Stillinger-Weber (force field) gives Cd3STe2 [P3m1, no. 156] a volume of 30.7 A^3/atom. PET-OMAD-S (machine-learned potential) gives As2GaIn3Sb2 [P-4m2, no. 115] a volume of 29.8 A^3/atom. GFN1-xTB (tight binding) predicts that Al6AsP5 [P3m1, no. 156] (biaxially strained by -1% in the (0001) plane) has a volume of 21.1 A^3/atom. DFT (PBE) gives Cu2GaMnSe4 [I-4, no. 82] a volume of 22.5 A^3/atom. DFT (PBEsol) predicts that B3Co4 [C2/c, no. 15] has a volume of 8.0 A^3/atom. In the lab, Cl6PbRb2 (Fm-3m) shows a volume of 29.46 Å³/atom (diffraction). SevenNet-0 (machine-learned potential) gives Cl6PbRb2 [Fm-3m, no. 225] a volume of 32.7 A^3/atom. PET-OMat-S (machine-learned potential) predicts that TaCo4Ni3Si4 [Pm] has a volume of 11.7 A^3/atom. Experimentally, SnO2 (P42/mnm) has a volume of 11.91 Å³/atom (diffraction). DFT (PBEsol) predicts that SnO2 [P6222] has a volume of 22.2 A^3/atom. DFT (PBEsol) gives NiSi2Zr [P4mm, no. 99] a volume of 14.6 A^3/atom. DFT (r2SCAN) gives AsIn6P5 [C222, no. 21] (biaxially strained by -2.4% in the (001) plane) a volume of 25.6 A^3/atom. MS2 gives Co6TaW [P-6m2, no. 187] (ferromagnetic) (remark: doubtful) a volume of 11.4 A^3/atom. SevenNet-l3i5 (machine-learned potential) gives Ba4O10Ti3 [Cmce, no. 64] (-0.75% axial strain in the [010] direction) a volume of 14.3 A^3/atom. DFT (PBEsol) predicts that Ge3Si5 [Cmm2, no. 35] (+0.8% axial strain in the [010] direction) has a volume of 21.2 A^3/atom. As measured, CaSi2 (P-3m1) has a volume of 22.25 Å³/atom (diffraction). MACE-MPA-0 (machine-learned potential) gives 6R-CaSi2 [R-3m] a volume of 21.6 A^3/atom. PBE+D3(BJ) predicts that InTe4V [P21/m, no. 11] (nonmagnetic calculation) has a volume of 26.4 A^3/atom. GFN1-xTB (tight binding) gives SSe3W2 [P-6m2, no. 187] (P-6m2 configuration, 20% heteroatomic pairs) a volume of 18.3 A^3/atom. PET-OMAD-S (machine-learned potential) gives BaPbZr2O6 [P4/mmm] (-3% uniaxial strain along [110]) a volume of 14.2 A^3/atom. PET-OMat-S (machine-learned potential) predicts that Co3Ru2Si10 [I4/mmm, no. 139] has a volume of 13.8 A^3/atom. DFT (PBE) gives Fe3GeOS4 [P-6m2, no. 187] a volume of 17.0 A^3/atom. DFT (PBEsol) gives MoN [P63mc] (started as wurtzite) a volume of 11.5 A^3/atom. PET-OMat-S+D3(BJ) (machine-learned potential) gives GeO12Si4Sn [C2, no. 5] a volume of 13.5 A^3/atom. rev-vdW-DF2 predicts that Cs2AlGaS4 [C2] (-1.2% biaxial strain in the (001) plane) has a volume of 30.2 A^3/atom. PBEsol+D3(BJ) gives ScGaO3 [R32] a volume of 10.5 A^3/atom. Experiment gives Hf3N4 (I-43d) a volume of 10.75 Å³/atom (diffraction). DFT (PBE) gives spinel Hf3N4 a volume of 13.5 A^3/atom.